- InNi$_3$ [P6$_3$/mmc]: WC net magnetic moment μ 0.11 μ_B/atom
- Ni$_3$Co [I4/mmm]: AM05 net magnetic moment μ 0.87 μ_B/atom [observed: Ni3Co (alloy, Fm-3m): saturation moment per atom 0.9625 μB (magnetic induction)]
- Zr2VWCo2Si4 [C222]: HSE06 net magnetic moment μ 0.65 μ_B/atom
- AgCoZnGa [F-43m]: MS-PBEl net magnetic moment μ 0.38 μ_B/atom